Fe2CoNi (space group P2/m) by SevenNet-l3i5 (machine-learned potential) → bulk modulus K 223 GPa
FePd3PtNi3 (space group P-4m2) by r²SCAN → net magnetization 0.81 μB per atom
defect chalcopyrite mercury gallium selenide, -3% biaxial strain in the (110) plane, other dimensions held by HSE06@PBE → computed minimum direct energy gap 1.790 eV; vs measured: unstrained HgGa2Se4 (thiogallate, I-4): smallest direct gap = 1.95 eV (300 K, optical)
RuCo4Si10 (space group C2/m), at 4 GPa by PET-OMat-S (machine-learned potential) → volume 12.9 A^3/atom
Pb2AsTaO6 (space group Amm2), -1% uniaxial strain along [001] by HSE06@PBE → computed minimum direct energy gap 2.240 eV
copper peroxide (CuO2) (space group Fd-3m), +2% biaxial strain in the (001) plane by SevenNet-l3i5 (machine-learned potential) → E_strained − E_unstrained 1.481 meV per atom, mean in-plane stress σ∥ (positive = tensile) 1.087 GPa
CuAu-ordered InGaSb2 (space group P-4m2), +1.6% uniaxial strain along [100], other dimensions held by PET-OMat-S (machine-learned potential) → lowest zone-centre optic mode frequency (negative when imaginary) 41.08 cm^-1
B1 tantalum carbide, +0.75% biaxial strain in the (110) plane by GGA-PBEsol (remark: doubtful) → E_strained − E_unstrained 2.403 meV per atom
B4Sb2AsP (space group P-42m) by PET-MAD-S 1.6 (machine-learned potential) → elastic constant C44 127.3 GPa, Poisson's ratio (Hill) 0.173, theoretical Vickers hardness (Hv, empirical model) 15.94 GPa, polycrystalline P-wave velocity 7.049 km s⁻¹, polycrystalline shear wave velocity 4.433 km s⁻¹, θD^el 586.8 K
Ge2Si3 (space group C2/m), -1% biaxial strain in the (001) plane by PET-MAD-S 1.6 (machine-learned potential) → volume 20.9 A^3/atom
Co9PtNi2 (space group P4/mmm), +4.5% biaxial strain in the (001) plane, other dimensions held by LDA → DOS within ~0.4 eV of EF 1.263 states/eV per atom, near-EF spin polarization -64.78 %, largest atomic spin magnetic moment 1.716 μB
barium disilicide (BaSi2) (space group P6/mmm), at 0.5 GPa by RPBE → volume 26.1 A^3/atom; vs measured: BaSi2 (P6/mmm) at ambient pressure: volume = 26.87 Å³/atom (diffraction)
ScIn2AlO6 (space group Cm), +1% uniaxial strain along [100], other dimensions held by GGA-PBE → E_strained − E_unstrained 0.443 meV per atom, applied uniaxial stress (σ > 0 for tension) 1.484 GPa
HfZrS2Se2 (space group Cm), +1.5% uniaxial strain along [001] by PBE+D3(BJ) → hole effective mass (harmonic mean over directions) 0.300 m_0, E_strained − E_unstrained 1.836 meV per atom, applied uniaxial stress (σ > 0 for tension) 1.757 GPa
ScInN2 (space group R-3m), -3.6% biaxial strain in the (0001) plane by mBJ → computed minimum direct energy gap 3.546 eV
HgIn (space group R-3m) by PET-OMAD-S (machine-learned potential) → lowest zone-centre optic mode frequency (negative when imaginary) 77.29 cm^-1